Computed values

Formula  Symmetry  Case  Theory  Remark  Result  lab value
Na3As  Fm-3m  -1.5% uniaxial strain along [110], other dimensions held  SevenNet-0+D3(BJ) (machine-learned potential)  without LO-TO splitting  highest Γ-point phonon frequency 192 cm^-1  -
tetragonal yttrium oxide chloride  P4/nmm  (110) plane strained biaxially by +4.5%  PBE  -  mean atomic volume 18.4 Å³ per atom  unstrained YOCl (P4/nmm): volume = 16.75 Å³/atom (diffraction)
mercury(II) sulfate  Pmn2<sub>1</sub>  -  PBE  -  mean atomic volume 13.7 Å³ per atom  volume = 12.59 Å³/atom (diffraction)
Ta<sub>2</sub>GaScO<sub>8</sub>  Imm2  pressurized to 10 GPa  PBE  -  longest Ta–X distance (X = first-shell neighbor) 2.059 Å; volume change -4.493 %  -
FeCrCa<sub>3</sub>O<sub>6</sub>  R-3c  -  PBE+U  -  mean atomic volume 12.0 Å³ per atom  -
FeB-type titanium monosilicide  Pnma  +0.5% [010] uniaxial strain  r2SCAN  -  mean atomic volume 14.8 Å³ per atom  -
GaInSe<sub>2</sub>  -  two-dimensional structure, uniaxial ε = +1.6% along the shortest lattice translation  PBEsol  doubtful  IP 5.84 eV  -
GaIn<sub>2</sub>AlO<sub>6</sub>  R3  -  PBEsol  -  m<sub>h</sub>* (harmonic average over directions) 1.864 m0  -
CrB-type yttrium monosilicide  -  -  PBE  -  wavenumber of the lowest-lying optical phonon at the Brillouin zone centre (negative if imaginary) 146.7 cm^-1  -
hafnium germanate  P-42<sub>1</sub>m  -  LDA  -  m<sub>h</sub>* (harmonic average over directions) 1.919 m0  -
Lu4Ti3O12  R-3  -  PBEsol  -  m<sub>h</sub>* (harmonic average over directions) 0.902 m0  -
AgCuAs2S2  Pmn21  -0.5% biaxial strain parallel to (001)  LDA  -  theoretical E<sub>g</sub> 0.00 eV  -
ditantalum pentoxide  I4/mmm  pressurized to 2.5 GPa  PBEsol  -  volume change -1.643 %  -
plumbous oxide  -  two-dimensional structure, uniaxially strained in-plane by +2.4%, normal to a shortest lattice vector, remaining dimensions unchanged  r2SCAN  -  average distance from each atom to its closest neighbor 2.223 Å; separation of the outermost nuclei along the surface normal 2.700 Å; minimum first-shell coordination distance d<sub>min</sub> of Pb 2.223 Å; longest Pb–X distance (X = first-shell neighbor) 2.476 Å  -
FeNi  Pmmn  -  LDA (VWN)  -  D(E) averaged from about 0.2 eV below to about 0.2 eV above E<sub>F</sub> 1.008 states/eV per atom; Fermi-surface average of v<sub>F</sub> 2.545 10⁵ m/s; spin polarization near E<sub>F</sub> -32.90 %; maximum local spin moment 2.436 μ_B  FeNi (alloy, Fm-3m): ordered moment = 2.6 μB (for Fe, neutron diffuse scattering)
W4Se5Te3  Pm  -  PET-OMat-S+D3(BJ) (machine-learned potential)  -  mean atomic volume 21.9 Å³ per atom  -